Simulation summary

Ge4 Ir1 Y2 [Amm2, #38] by r2SCAN → volume 20.3 Å³/atom
MgZn2-type YbOs₂, spin polarization neglected by r2SCAN → density 17.59 g/cm³, cohesive energy 6.31 eV/atom, states at Fermi level 1.438 per eV per atom
YAB (YAl₃(BO₃)₄) [R32, #155] by DD-r²SCANH with spin-orbit coupling → excess of the least direct gap over the band gap by DD-r2SCANH 0.04 eV
Fe1 O6 Y2 Zn1 [P2₁/c, #14] by r²SCAN+U → magnetic moment 0.40 μB/atom
Eu1 Te1 [Pm3̄m, #221] by r2SCAN → shear modulus 14 GPa, Young's modulus 38 GPa
La3MnAs3O [R3m] by r2SCAN → density 5.98 g/cm³, cohesive energy 5.20 eV/atom
Cu2 Fe1 O4 V1 [P2₁/m, #11] by r²SCAN+U → density 5.44 g/cm³, energy above competing phases 26 meV/atom
Mn1 Re1 Si1 [P3̄m1, #164] by r2SCAN → formation energy -0.24 eV/atom
Ba3 Cd1 In2 O5 S2 [I4̄m2, #119] by r2SCAN → magnetic moment 0.00 μB/atom
Br1 Sc1 Se1 [R3m, #160] by HSE06 → computed band gap 3.01 eV
Br1 Cs2 I1 [P4/mmm, #123] by HSE06 → volume 45.9 Å³/atom
MnZnAs [P21/m] by r2SCAN → computed band gap 0.00 eV
Ti3Ni20B6 [Fm-3m] by r2SCAN → formation energy -0.43 eV/atom
Na2CaPbO4 [P2/c] by r2SCAN → density 5.53 g/cm³, cohesive energy 4.22 eV/atom
Ga1 O8 Se2 Tl1 [P321, #150] by r2SCAN → magnetic moment 0.00 μB/atom
MgSnSb2 [I-42d] by PBE → computed band gap 0.22 eV
H6 Mg1 Ti2 [P3̄m1, #164] by PBE → bulk modulus 109 GPa
I1 Sn1 Th1 [P4/nmm, #129] by r2SCAN → bulk modulus 29 GPa
Cl6 K2 Mn1 Pd1 [P2₁/c, #14], transition: Néel by PBE force theorem, Monte Carlo → Néel temperature by the force theorem 317 K
Al1 Br6 Cs2 Na1 [Fm3̄m, #225] by HSE06 → magnetic moment 0.00 μB/atom
FeWO4Cl [P4/nmm] by r²SCAN+U+rVV10 → largest atomic moment 3.94 μB, magnetisation 0.00 T, lead of parallel spins over the best other order -32 meV per magnetic atom
Cd1 Cs1 I3 [Pm3̄m, #221] by r2SCAN → density 4.86 g/cm³, energy above competing phases 49 meV/atom, cohesive energy 2.23 eV/atom
F3 Fe1 Na1 [R3̄, #148] by r2SCAN (remark: the magnetic order is undecided) → largest atomic moment 3.46 μB, magnetisation 0.73 T, lead of parallel spins over the best other order 0.0 meV per magnetic atom [expt.: F3 Fe1 Na1 (Pnma): ordered moment 4.25 μB (for Fe, at 2 K, by neutron diffraction, on a powder)]
Ba1 S3 Si1 [P2₁2₁2₁, #19], start: r²SCAN by G0W0@r²SCAN → least direct gap by G0W0 from r2SCAN 5.11 eV, excess of the least direct gap over the band gap by G0W0 from r2SCAN 0.20 eV
Ba3 In4 Rh9 Zn2 [Cmmm, #65] by r2SCAN → density 8.82 g/cm³, energy above competing phases -2 meV/atom, cohesive energy 4.17 eV/atom, states at Fermi level 0.50 per eV per atom
Ca3 Hg2 Pd2 Pr1 [P4/mmm, #123] by r2SCAN (remark: 4f moments left out; the magnetic order is undecided) → magnetic moment 0.06 μB/atom
Mo1 N6 W1 Y2 [Pc, #7], start: r²SCAN by GW (G0W0@r²SCAN) → computed band gap 2.03 eV
Li6 Np1 O6 [R3̄m, #166] by r2SCAN → formation energy -2.50 eV/atom
PtSbAs [P213] by r2SCAN → magnetic moment 0.00 μB/atom
Fe2 S4 Ti1 [I4̄2m, #121] by r2SCAN → largest atomic moment 3.15 μB, magnetisation 0.00 T, lead of parallel spins over the best other order -154 meV per magnetic atom
thiospinel CuNi₂S₄ by r2SCAN → largest atomic moment 0.51 μB, magnetisation 0.11 T, size of the spin polarisation at Fermi level 91 %, lead of parallel spins over the best other order 17 meV per magnetic atom
KTl3CuCl5 [P-4m2] by r²SCAN+rVV10 → density 5.86 g/cm³, cohesive energy 3.17 eV/atom